First-principles data

compound  symmetry  case  theory  remark  calculated band-gap energy [eV]  observed
HfCu$_{2}$MgTe$_{4}$  I-42m  -2% biaxial strain parallel to (001)  DFT (PBEsol)  -  0.69  -
CaBa  R-3m  -  HSE06 hybrid DFT  -  0.00  -
LiKO  Cmce  -  LDA (VWN)  -  2.52  -
AuCaAs  P-6m2  +1.5% axial strain in the [1-100] direction  optB88-vdW  -  0.00  -
Na$_{2}$K$_{2}$OSe  P4mm  +1.6% biaxial strain parallel to (100)  WC  -  1.61  -
KCs$_{4}$H$_{5}$  R-3m  -  HSE06 hybrid DFT  -  3.33  -
TiAg$_{2}$MgSe$_{4}$  I-4  +2.25% shear deformation between [110] and [001]  PBEsol+DMFT  -  1.13  -
HfThCl8  I-4m2  +1% biaxial strain in the (110) plane  HSE06 hybrid DFT  -  4.65  -
chalcopyrite-ordered Ga$_{2}$AsSb  -  -  HSE06 hybrid DFT  -  0.92  GaAs0.5Sb0.5 (alloy, F-43m): band gap 0.81 eV
GaCd$_{2}$AgSe$_{2}$S$_{2}$  Fmm2  -  HSE06 hybrid DFT  -  1.79  -
MgZn4HgSe4Te2  Cm  -  sX-LDA  -  1.49  -
Cu$_{4}$PdSb  F-43m  4 GPa  OFR2  -  0.00  -
InLiAg$_{2}$Br$_{2}$Cl$_{4}$  P1  -  r2SCAN+D4  -  2.14  -
Mn3Rh  Pm-3m  -  rSCAN  -  0.00  -
Sn2PtSe6  P-31m  +1.5% biaxial strain in the (0001) plane, other dimensions held  GLLB-SC  -  1.40  -
HgPbSe2  P-4m2  -  HISS+SOC  -  0.79  -
wurtzite ZnS  P6$_{3}$mc  -0.8% axial strain in the [11-20] direction  DD-RSH-CAM  -  3.99  unstrained ZnS (2H, P63mc): band gap 3.91 eV (2 K, gap at Gamma)
BSe  R-3m  -  rev-vdW-DF2  -  1.72  -
SrCaLi  P4/nmm  -  AM05  -  0.00  -
GaInCu$_{2}$Se$_{2}$S$_{2}$  Fmm2  -2.25% axial strain in the [010] direction  vdW-DF-C09  -  0.19  GaInCu2Se2S2 (alloy, I-42d): band gap 1.56 eV (nanostructure, 295 K, optical absorption)
CuIr$_{2}$Ta  I4/mmm  +1.6% biaxial strain parallel to (001)  BLYP  -  0.00  -
RhAsTe  P2$_{1}$3  -  DD-RSH-CAM+SOC  -  0.75  -
PdPtRhY  Pmmm  fixed ScRhPtPd cell  r2SCAN+SOC  -  0.00  -
NiWTi$_{2}$  P4/mmm  -  HSEsol  -  0.00  -
Al$_{6}$Ag$_{2}$Fe$_{3}$Mn  I4mm  -  r2SCAN meta-GGA  doubtful  0.00  -
HgCd$_{4}$Se$_{5}$  I-4m2  -  HSE06 hybrid DFT  -  1.10  -
Mg3Zn3S2Te2Se2  Cm  -  HSE06 hybrid DFT  -  1.97  -
TiZrHf$_{2}$O$_{8}$  Cmm2  (001) in-plane biaxial strain of +2.4%, no out-of-plane cell relaxation  DFT (PBEsol)  -  2.52  -
Li$_{2}$Ni$_{3}$Ti  P4/mmm  -  MGGAC  -  0.00  -
cubic ZrCaF$_{6}$  Fm-3m  (001) in-plane biaxial strain of +2.4%, no out-of-plane cell relaxation  DD-RSH-CAM  -  14.28  -
Sr2TaNbO7  Cm  -  SG4  -  4.21  -
SrBaF$_{4}$  P4/mmm  m/n superlattice, m = 1, n = 1  revM06  -  10.11  -